Simulation summary

r²SCAN gives MnZnAl2 (I4/mmm) a volume of 14.1 Å³ per atom.

r²SCAN gives Sc2V5Co6Sn2Sb5 (I-4m2) a density of 7.39 g/cm³, an energy above competing phases of 36 meV/atom, a cohesive energy of 4.29 eV/atom and a states at Fermi level of 0.34 per eV per atom.

r²SCAN gives monoclinic vanadium oxyphosphate (Cc) a calculated least direct gap of 2.83 eV.

r²SCAN+U gives trigonal Cr4Cu8Ge7O24 (P-3m1) a calculated band gap of 0.92 eV.

r²SCAN predicts that hexagonal Ir2U (P6_3/mmc) has a bulk modulus of 214 GPa.

r²SCAN+U gives monoclinic lithium manganese(III) oxide (C2/c) a volume of 9.2 Å³ per atom. Experimentally, LiMnO2 (Pmmn) has a volume of 9.23 Å³/atom (diffraction).

r²SCAN gives hexagonal Zn2MnHf (P6_3/mmc) a largest atomic moment of 4.10 μB, a magnetisation of 0.00 T, a size of the spin polarisation at Fermi level of 0.00 % and a lead of parallel spins over the best other order of -96 meV per magnetic atom.

r²SCAN predicts that MnFeGa2 (R-3m) has a largest atomic moment of 3.33 μB, a magnetisation of 0.00 T, a size of the spin polarisation at Fermi level of 0.00 % and a lead of parallel spins over the best other order of -15 meV per magnetic atom.

r²SCAN gives Lu2Ta3ReRu9Sn5 (I-4m2) a volume of 16.4 Å³ per atom.

the RPA on the volume (on r²SCAN's orbitals) gives orthorhombic AgBI4 (Cmcm) a volume by the RPA of 32.89 Å³ per atom.

PET-MAD, harmonic, on a structure that the potential relaxed and DFT didn't gives monoclinic ScSiBi4 (C2/m) a lowest optical phonon at Γ (negative if imaginary) by a learned potential of 4 cm⁻¹, a highest phonon at Γ without the LO shift by a learned potential of 453 cm⁻¹, a lowest phonon among the waves that double the cell (negative if imaginary) by a learned potential of -14 cm⁻¹, a most imaginary phonon (negative, or 0 if there is none) by a learned potential of -14 cm⁻¹ and a top of the phonon spectrum by a learned potential of 457 cm⁻¹.

r²SCAN gives tetragonal Mn2LaP4 (I4/mmm) a volume of 17.4 Å³ per atom.

r²SCAN+rVV10 gives trigonal NaSrCd2GeBi (P-3m1) a volume of 26.3 Å³ per atom.

r²SCAN gives trigonal cesium hexafluoroplatinate(IV) (P-3m1) a volume of 18.7 Å³ per atom.

r²SCAN+U gives orthorhombic TiGdO3 (Cmcm) a volume of 11.6 Å³ per atom.

r²SCAN predicts that Sc2NiCu (Amm2) has a volume of 16.9 Å³ per atom.

r²SCAN+rVV10 gives orthorhombic ordered Cs1.5Rb0.5PbSn (Ibca) a magnetic moment of 0.00 μB per atom.

r²SCAN gives orthorhombic ZnHfSr2 (Pmma) (remark: the magnetic order is undecided) a largest atomic moment of 0.04 μB, a magnetisation of 0.01 T and a size of the spin polarisation at Fermi level of 11 %.

r²SCAN predicts that rhombohedral MnTa4C5 (R-3m) has a largest atomic moment of 2.53 μB, a magnetisation of 0.27 T, a size of the spin polarisation at Fermi level of 2 % and a lead of parallel spins over the best other order of 5 meV per magnetic atom.

r²SCAN gives tetragonal CuRuFeMnTi2 (P4/nmm) a largest atomic moment of 3.68 μB, a magnetisation of 0.05 T, a size of the spin polarisation at Fermi level of 4 % and a lead of parallel spins over the best other order of -150 meV per magnetic atom.

r²SCAN+U+rVV10 gives triclinic BaFe2O3(OH)2·9H2O (P-1) a magnetic moment of 0.00 μB per atom.

r²SCAN+U predicts that cubic Re3Ti5Sr8O24 (Pm-3m) has a volume of 12.2 Å³ per atom.

r²SCAN+rVV10 predicts that monoclinic Nb8CoSi2Te8 (C2) has a density of 6.61 g/cm³, an energy above competing phases of 45 meV/atom, a cohesive energy of 5.30 eV/atom and a states at Fermi level of 0.16 per eV per atom.

r²SCAN+U gives tetragonal Cu2Ac2O5 (P4_2/m) a volume of 14.8 Å³ per atom.